Calculated properties

compound  symmetry  case  theory  remark  result  experiment
vanadium manganese gallium oxide (VMn2GaO6)  R3, No. 146  -  GGA-PBEsol  -  volume 10 Å³ per atom  -
vanadium cadmium oxide (V4Cd5O12)  C2/c, No. 15  -  MACE-MPA-0 (machine-learned potential)  -  volume 13 Å³ per atom  -
ordered Cd0.75Hg0.25S0.5Se0.5  R-3m, No. 166  -  HSE  -  calculated band gap 0.0 eV  -
scheelite-type BaWO4  I41/a  started as I41/a  GGA-PBEsol  -  bulk modulus 63 GPa  bulk modulus 52 GPa (scheelite, 300 K, powder x-ray diffraction under pressure)
intermetallic TiIrCuIn  F-43m, No. 216  -  r²SCAN  -  density of states within about 0.2 eV of the Fermi level 0.792 states/eV per atom; mean Fermi velocity 3.122 10⁵ m/s  -
LaH2Br  R-3m, No. 166  +1.5% shear strain between [11-20] and [0001]  HSE06+D3  -  calculated band gap 3.2 eV  -
intermetallic Co4Fe3Pd  P-6m2, No. 187  -  MACE-MPA-0 (machine-learned potential)  -  bulk modulus 150 GPa  -
intermetallic MgNi2Al  P6_3/mmc, No. 194  -  GGA-PBEsol  without LO-TO splitting  highest zone-center phonon frequency 360 cm⁻¹  -
γ-Si3N4  Fd-3m  -1.6% uniaxial strain along [110]  r²SCAN  -  calculated smallest direct gap 3.868 eV  unstrained Si3N4 (Fd-3m): band gap 5.05 eV
V4C2SnPb  P-6m2, No. 187  -  MACE-MPA-0 (machine-learned potential)  -  bulk modulus 123 GPa  -
rubidium zirconium bromide (Rb2ZrBr6)  Fm-3m, No. 225  -  HSE06+SOC  -  calculated band gap 3.7 eV  -
intermetallic Pt5Cu3  Cmmm, No. 65  -  r²SCAN  -  calculated band gap 0.0 eV  -
ordered Cd0.5Zn0.5S0.5Se0.5  R3m, No. 160  -  HSE06@PBE  -  calculated band gap 2.1 eV  Cd0.5Zn0.5S0.5Se0.5 (wurtzite, P63mc): band gap 2.43 eV (film, 300 K, optical transmission)
Ba7Bi3S2  I4/mmm  -  optB88-vdW  doubtful: it includes the strain energy of another functional's geometry  formation energy -1.4 eV per atom  -
magnesium mercury sulfide (MgHg2S3)  Cc, No. 9  -  r2SCAN0  -  calculated band gap 2.4 eV  -
intermetallic TaTiW2  Fm-3m, No. 225  -  HSE  -  density of states within about 0.2 eV of the Fermi level 0.914 states/eV per atom; mean Fermi velocity 6.868 10⁵ m/s  -
Mg3Cd3S4Se2  P3m1, No. 156  -  GLLB-SC  -  hole mass (harmonic mean over directions) 0.557 m_e  -
C10H8Cl2CuI2N2  P-1, No. 2  +1.5% uniaxial strain along [100], other dimensions held  r2SCAN+D3(BJ)  -  net magnetic moment 0.0 μB per atom  -
Co3CuSe4S4  C2/m  +1.5% shear strain between [010] and [100]  r²SCAN  -  density of states within about 0.4 eV of the Fermi level 0.478 states/eV per atom; energy relative to the unstrained cell 0.330 meV/atom; shear stress 0.413 GPa  -
intermetallic Sc3VRu4  R-3m, No. 166  -0.75% biaxial strain in the (0001) plane  GGA-PBEsol  -  density of states within about 0.2 eV of the Fermi level 0.563 states/eV per atom; energy relative to the unstrained cell 1.568 meV/atom; mean in-plane stress, positive in tension -2.087 GPa  -
Sn6Se5S  P-62m, No. 189  -  HSE  -  calculated band gap 0.0 eV  -
intermetallic SrHg2Ga2  P4/nmm, No. 129  -  BEEF-vdW  -  density of states within about 0.2 eV of the Fermi level 0.377 states/eV per atom  -
K2PdH3Cl  Amm2, No. 38  -  PET-MAD-S 1.6 (machine-learned potential)  -  bulk modulus 12 GPa  -
ordered Fe3Sn0.5Si0.5  P4/mmm, No. 123  +1.2% uniaxial strain along [110]  GGA-PBEsol  -  mean transverse strain -0.529 %  -